Simulation summary

formula & symmetry & system & theory & calculated E_gap [eV] & observed \\
\hline
orthorhombic Sc₃Hf₂ZrIr₆ & Cmmm & - & HSE03 & 0.00 & - \\
monoclinic Zr₂Ta₃Si₄ & P2₁/c & (010) surface, film thickness 13.6 Å & DFT (r2SCAN) & 0.00 & - \\
orthorhombic LaAsS & Pnma & (010) surface, film thickness 3.9 Å & r2SCAN+D3(BJ)-ATM & 0.00 & - \\
tetragonal LiAg₃Cl₄ & I-42m & - & HISS+SOC & 4.01 & - \\
orthorhombic V₃B₄ & Immm & - & HISS & 0.00 & - \\
NbRhPtCu & I-4m2 & (100) surface, 5.9 Å film & DFT (r2SCAN) & 0.00 & - \\
Pb2SeTe & P4/nmm & (001) surface, 12.6 Å film & DFT (PBEsol) & 0.49 & bulk PbSe0.5Te0.5 (alloy, Fm-3m): band gap = 0.3 eV (300 K, optical gap) \\
triclinic PdSeI₂ & P-1 & (110) surface, film thickness 10.7 Å & SCAN+rVV10 & 0.78 & - \\